Calculations on SnO$_2$ [P6$_2$22] with WC (remark: doubtful: it includes the strain energy of another functional's geometry) yield a formation energy of -1.3 eV/atom. When SnO2 (tetragonal, P42/mnm) is measured, the formation enthalpy is -580.7 kJ/mol (298 K). Calculations on Na3Cr2Co2O8 [Pmmn] with PBE+U yield a formation energy of -1.9 eV/atom. With MACE-MPA-0+D3(BJ) (machine-learned potential), we obtain for Mg$_4$GeSiO$_8$ [F$\bar{4}$3m] a formation energy of -2.8 eV/atom. With PET-OMAD-S+D3(BJ) (machine-learned potential), we obtain for Mg3Bi2S2Cl8 [C2/m] a formation energy of -1.3 eV/atom. With rSCAN, we obtain for SrHf$_5$ [P2/m] (remark: doubtful: it includes the strain energy of another functional's geometry) a formation energy of 0.4 eV/atom. Calculations on ZrSiO$_4$ [Imm2] with PBE yield a formation energy of -3.0 eV/atom. Experimentally, ZrSiO4 (phase not stated) has a formation enthalpy of -484 kcal/mol (298 K). With r2SCAN, we obtain for Li$_2$Pd$_3$SO$_8$ [R$\bar{3}$m] (remark: doubtful: it includes the strain energy of another functional's geometry) a formation energy of -0.9 eV/atom. Calculations on InGa$_2$AlP$_4$ [Cm] with PBE yield a formation energy of -0.4 eV/atom. Calculations on monoclinic AlGaO$_3$ [C2/m] with r2SCAN (remark: doubtful: it includes the strain energy of another functional's geometry) yield a formation energy of -2.7 eV/atom. Calculations on SnGeSi$_2$O$_8$ [Pm] with MACE-MPA-0 (machine-learned potential) yield a formation energy of -2.2 eV/atom. Calculations on Au$_7$Zn [P2/m] with TPSS (remark: doubtful: it includes the strain energy of another functional's geometry) yield a formation energy of 0.0 eV/atom. Calculations on 2H-WS2 [P63/mmc] with PET-OMAD-S (machine-learned potential) (remark: doubtful: it includes the strain energy of another functional's geometry) yield a formation energy of -0.9 eV/atom. In experiments on it, the formation enthalpy is -259.4 kJ/mol (thermochemical tables).